DFT results

When PbCl2-type BaI2 is calculated with MACE-MPA-0 (machine-learned potential), the volume is 44.3 Å³/atom. When it is measured, the volume is 42.18 Å³/atom (diffraction).
When TaNbP2 (Imm2) (-1% uniaxial strain along [100]) is calculated with GGA-PBEsol (remark: doubtful: the k-mesh, or the interpolation on it, may be too coarse; without LO-TO splitting), the highest zone-center phonon frequency is 401 cm-1.
When orthorhombic aluminum indium nitride (Al4InN5) (Immm) is calculated with GGA-PBEsol, the volume is 9.2 Å³/atom.
We ran GGA-PBEsol on monoclinic In2GaAl3N3As3 (Cm) and found that its volume is 17.9 Å³/atom.